Calculated properties

## CuPt-ordered InGaAs2
PET-MAD-S 1.6+D3(BJ) (machine-learned potential) results
transverse wave speed cT in a polycrystalline solid: 2.391 km/s
Debye characteristic temperature from elastic data: 270.2 K

## Gd2GaAlO6 [C2/m, No. 12]
MACE-MPA-0 (machine-learned potential) results
B0: 157 GPa

## Cd2ZnS2Se [Imm2]
DFT-PBEsol results
lowest q = 0 optical phonon frequency ν_opt (minus sign if imaginary): 52.63 cm⁻¹

## beta-Nb2N, under biaxial strain of +2.4% in the (0001) plane, other dimensions fixed
DFT (LDA) results
average DOS within approximately ±0.2 eV of the Fermi level: 0.417 states/eV per atom

## TaNbC2 [P-3m1], on the lattice of TaMoC2
DFT-PBEsol results
lowest q = 0 optical phonon frequency ν_opt (minus sign if imaginary): -63.09 cm⁻¹

## PdAuAg2 [Pmm2, No. 25]
PET-MAD-S 1.6 (machine-learned potential) results
B0: 116 GPa

## Ti3C2Si [P63/mmc], +1.5% biaxial strain in the (0001) plane
DFT-PBE results
average DOS within approximately ±0.4 eV of the Fermi level: 0.317 states/eV per atom
total energy per atom referenced to zero strain: 6.405 meV per atom
mean biaxial stress (tension positive): 5.674 GPa

## Li2O [Fm-3m, No. 225], under biaxial strain of +2% in the (111) plane, other dimensions fixed
GW (G₀W₀@PBE) results
calculated band gap: 7.17 eV
experiment: unstrained Li2O (Fm-3m): band gap 8.0 eV

## Hf3SnO8 [C222]
DFT-r2SCAN results
cell parameter a: 5.617 Å
unit cell dimension b: 10.52 Å
c: 5.616 Å
theoretical density: 7.831 g/cc
mean nearest-neighbour (NN) spacing: 2.050 Å

## Cu2NF [P-4m2, No. 115]
revPBE+D3 results
average DOS within approximately ±0.2 eV of the Fermi level: 0.323 states/eV per atom
average band velocity magnitude at EF: 3.394 10⁵ m/s

## NbO2 [R3m]
PBE+D3(BJ) results
resistivity–mean free path product in the basal plane: 7.648 10⁻¹⁶ Ω m²
product of resistivity and electron mean free path along the c direction: 397.5 10⁻¹⁶ Ω m²

## In2GaAlO6 [P-6m2], +4.5% shear strain between [0001] and [11-20]
DFT-PBE results
total energy per atom referenced to zero strain: 7.140 meV per atom
shearing stress: 4.366 GPa

## CuGaSSe [Cc, No. 9]
PBE+D3 results
harmonic mean of the directional hole effective masses: 0.210 m_0

## MgCdZn2O4 [P3m1], -0.75% biaxial strain in the (0001) plane
MACE-MPA-0 (machine-learned potential) results
average volume per atom: 13.3 Å^3/atom

## PbSrNb2O6 [P4/mmm, No. 123]
DFT-r2SCAN results
cell parameter a: 4.043 Å
c: 8.118 Å
theoretical density: 7.216 g/cc
mean nearest-neighbour (NN) spacing: 2.185 Å
smallest first-neighbour distance of lead: 2.859 Å
first-shell Pb bond distance (max.): 2.899 Å

## B2 TiRu [Pm-3m]
r2SCAN+SOC results
C44: 92.01 GPa
Poisson's ratio (Hill): 0.282
longitudinal wave velocity of the polycrystalline aggregate: 6.693 km/s
transverse wave speed cT in a polycrystalline solid: 3.686 km/s
Debye characteristic temperature from elastic data: 502.4 K